Q: What does rigid-ion Morse (force field) give for rhombohedral alite (Ca<sub>3</sub>SiO<sub>5</sub>) (-3.6% biaxial strain in the (10-10) plane)?
A: The E(ε) − E(0) is 20.91 meV atom⁻¹ and the average in-plane normal stress (+ tensile, − compressive) is -6.803 GPa.

Q: What does SevenNet-l3i5 (machine-learned potential) give for SrCaCl<sub>2</sub>Br<sub>2</sub> (space group P-1)?
A: The polycrystalline shear modulus in the Voigt-Reuss-Hill approximation is 9.05 GPa, the Hill Young's modulus E<sub>H</sub> is 23.46 GPa, the highest zone-center phonon frequency of the computed cell is 210.2 cm-1, the alloy formation enthalpy from the P21/m parent compounds SrClBr and CaClBr is 3.323 meV atom⁻¹, the Poisson's ratio from the Hill-averaged bulk and shear moduli is 0.296 and the polycrystalline longitudinal sound velocity is 3.167 km s⁻¹.

Task: estimate the DFT (PBEsol) result for TaNb<sub>5</sub> intermetallic (space group Cmmm) (on the lattice of TaMo5) (remark: without LO-TO splitting).
Answer: highest phonon wavenumber at q = 0 (without LO–TO splitting) 248 cm-1

Measurements on unstrained AgAlTe2 (chalcopyrite, I-42d) find a band gap of 2.2 eV.
Q: What does B1WC give for the silver aluminum telluride AgAlTe<sub>2</sub> (space group P-4m2) (on the lattice of AgGaTe2)?
A: The computed minimum direct band gap is 1.456 eV.

Q: What does PET-MAD-S 1.6 (machine-learned potential) give for CaPdAuAg intermetallic (space group I-4m2) (remark: without LO-TO splitting)?
A: The highest phonon wavenumber at q = 0 (without LO–TO splitting) is 219 cm-1.

Task: estimate the DFT (PBEsol) result for BeZn<sub>4</sub>SSe<sub>4</sub> (space group R3m) (on the lattice of BeCd4SSe4).
Answer: lowest zone-centre optic mode frequency (negative when imaginary) 40.84 cm-1

Q: What does DFT (r2SCAN) give for BaSr3Si8 (space group R32)?
A: The ρ is 3.623 g/cm^3, the average nearest-neighbor distance ⟨d<sub>NN</sub>⟩ is 2.691 Å, the a-axis lattice constant is 9.344 Å, the length of lattice vector c is 11.36 Å, the avg. distance from Ba to its 8 NNs is 3.352 Å and the avg. distance from Sr to its 8 NNs is 3.308 Å.

Task: estimate the HSEsol result for YNi<sub>4</sub>Sn intermetallic (space group Cmmm).
Answer: DOS within ~0.4 eV of E<sub>F</sub> 0.485 states/eV per atom

Task: estimate the hybrid DFT (HSE06) result for CdCuOS (space group P4/nmm) (+1.5% biaxial strain in the (100) plane) (remark: without LO-TO splitting).
Answer: highest phonon wavenumber at q = 0 (without LO–TO splitting) 635 cm-1

Task: estimate the DFT (PBEsol) result for the sodium scandium selenide NaScSe<sub>2</sub> (space group R-3m).
Answer: ΔE<sub>f</sub> -1.59 eV atom⁻¹

Task: estimate the HSEsol result for CdAlSiN<sub>3</sub> (space group P2<sub>1</sub>) (-1.5% biaxial strain in the (100) plane).
Answer: computed E<sub>g</sub> 3.40 eV

Q: What does DFT (r2SCAN) give for tetragonal KCsLiVTe4 (space group I-4, no. 82) (remark: doubtful)?
A: The harmonic average of the effective mass of holes over crystal directions is 2.114 m_e.

Task: estimate the PBEsol+D3(BJ) result for NaLiZnSnSe4 (space group Pc).
Answer: average volume per atom 25.6 Å3/atom

Q: What does r2SCAN+rVV10 give for NiS6F2 (space group C2/m)?
A: The ΔE<sub>f</sub> is -0.62 eV atom⁻¹.

Q: What does DFT (PBEsol) give for the manganese aluminum germanide MnAlGe (space group Pnma) (remark: without LO-TO splitting)?
A: The highest phonon wavenumber at q = 0 (without LO–TO splitting) is 442 cm-1.

Q: What does SevenNet-l3i5 (machine-learned potential) give for RhNiAl<sub>2</sub> intermetallic (space group Pmma)?
A: The bulk elastic modulus is 185 GPa.

Q: What does bond-order (force field) give for the cadmium zinc telluride Cd<sub>2</sub>Zn<sub>3</sub>Te<sub>5</sub> (space group I-4m2) (+3.6% shear strain between [100] and [001]) (remark: without LO-TO splitting)?
A: The highest phonon wavenumber at q = 0 (without LO–TO splitting) is 238 cm-1.

When PdTe (P63/mmc) is measured, the volume is 21.17 Å³/atom (diffraction).
Task: estimate the hybrid DFT (HSE06) result for kotulskite (PdTe) (space group P63/mmc).
Answer: average volume per atom 21.3 Å3/atom

Task: estimate the DFT (r2SCAN) result for HfCo3 (space group Pm-3m) (on the lattice of HfIr3) (remark: without LO-TO splitting).
Answer: highest phonon wavenumber at q = 0 (without LO–TO splitting) 176 cm-1

Task: estimate the Stillinger-Weber (force field) result for Cd5S3SeTe (space group R3m).
Answer: lowest zone-centre optic mode frequency (negative when imaginary) 41.82 cm-1

Task: estimate the r2SCAN+rVV10 result for ZnRhF6 (space group R-3) (+1.6% biaxial strain in the (0001) plane).
Answer: maximum spin magnetic moment on a single atom 0.641 μB

Task: estimate the DFT (PBEsol) result for Sn5Ge2Si3 (space group R3m).
Answer: average volume per atom 27.6 Å3/atom

Q: What does DFT (r2SCAN) give for Re2Al (space group I4/mmm) (remark: doubtful)?
A: The average electron speed at the Fermi level is 4.893 10⁵ m/s.

Task: estimate the PET-OMAD-S (machine-learned potential) result for IrPtCuGa intermetallic (space group F-43m).
Answer: polycrystalline longitudinal sound velocity 4.257 km s⁻¹, transverse acoustic velocity v<sub>T</sub> in polycrystalline form 1.941 km s⁻¹ and Debye characteristic temperature from elastic data 274.2 K